compound  space group  system  functional  remark  result  experiment
LiAlS2  P3m1  -  PET-OMat-S (machine-learned potential)  -  formation energy -1.15 eV/atom  -
wurtzite Si0.5Ge0.5  -  [11-20] axis strained uniaxially by -3%  PET-OMAD-S (machine-learned potential)  -  lowest optical phonon at the zone centre (negative if imaginary) 66.70 cm⁻¹  -
In2GaPAs2  Cm  under biaxial strain of +2% in the (001) plane, other dimensions fixed  SevenNet-l3i5 (machine-learned potential)  without LO-TO splitting  highest zone-center phonon frequency 314 cm-1  -
Mg3Zn  Pm-3m  -  GGA-PBEsol  -  lowest optical phonon at the zone centre (negative if imaginary) 120.5 cm⁻¹  -
B1 GeC  -  -  r2SCAN+D3(BJ)  doubtful: it includes the strain energy of another functional's geometry  formation energy 1.20 eV/atom  -
3C-SiC  F-43m  (110) biaxial strain, ε = +1.5%  GGA-PBEsol  -  lowest optical phonon at the zone centre (negative if imaginary) 751.6 cm⁻¹; mean electronic relative permittivity 7.149; long-wavelength refractive index (mean over directions) 2.674  unstrained SiC (3C, F-43m): electronic permittivity = 6.52, refractive index = 2.7 (at 500 nm)
BaMnSb2  I4/mmm  (001) biaxial strain, ε = -0.5%  HSE  -  net magnetic moment 0.00 μB/atom  -
ordered Mg0.5Zn0.5O  C2/m  -  HSE06@PBE  -  theoretical band gap 4.08 eV  Mg0.5Zn0.5O (alloy, P63mc): band gap = 4.5 eV (film)
HfVO4  R-3m  -  SevenNet-0 (machine-learned potential)  -  shear modulus (Hill average) 82.39 GPa; Young's modulus (Hill average) 223.2 GPa; elastic constant C11 362.0 GPa; elastic constant C12 198.3 GPa; elastic constant C13 207.5 GPa; elastic constant C33 350.3 GPa  -
AgAu2Ga  F-43m  -  GGA-PBEsol  -  formation energy -0.05 eV/atom  -
In3PAsN  Pm  -  MACE-MPA-0 (machine-learned potential)  without LO-TO splitting  highest zone-center phonon frequency 451 cm-1  -
ordered Zr0.5Ti0.5C  Pmmn  -  r²SCAN  -  density of states within about 0.2 eV of the Fermi level 0.130 states/eV per atom  -
AlB5N6  P-62m  -  PBEsol+D3(BJ)  -  theoretical band gap 3.78 eV  -
KBiZr2O6  Pmm2  [010] axis strained uniaxially by +1.2%  PBE0@PBE  -  theoretical smallest direct gap 5.484 eV  -
PtBiTe  P2_13  under biaxial strain of +1% in the (001) plane, other dimensions fixed  GGA-PBE  -  theoretical band gap 0.00 eV  unstrained PtBiTe (pyrite type): band gap = 0 eV (a metal, no gap)
Li2TaNbO6  C2  +2% uniaxial strain along [010]  MACE-MPA-0+D3(BJ) (machine-learned potential)  -  energy relative to the unstrained cell 2.555 meV/atom; uniaxial stress, positive in tension 3.381 GPa  -
Li4Cl3Br  R-3m  at 2 GPa  HSE  -  theoretical band gap 6.55 eV  -
SrNiV3O8  R-3m  -  PBE+U  -  lattice constant a 5.914 Å; lattice constant c 18.30 Å  -
C15 TiCo2  Fd-3m  -  CHGNet 0.3.0 (machine-learned potential)  -  volume 12.2 Å³/atom  volume = 12.55 Å³/atom (diffraction)
Sn7C  P-43m  -  LAK  -  density of states within about 0.2 eV of the Fermi level 0.221 states/eV per atom  -
Sn3As4  P-43m  -  LDA  -  elastic constant C44 31.96 GPa; Poisson's ratio (Hill average) 0.275; longitudinal speed of sound in a polycrystal 3.711 km/s; transverse speed of sound in a polycrystal 2.068 km/s; elastic Debye temperature 228.2 K  -
CuNbO3  R-3c  -  GGA-PBEsol  -  elastic Debye temperature 401.5 K  -
BiNiO3  R3c  alternating spin-up and spin-down (0001) planes  GGA-PBE  -  energy relative to the ferromagnetic start 17.07 meV per Ni atom  -
TaTi2Al6  C222  at 10 GPa  r²SCAN  -  theoretical band gap 0.00 eV  -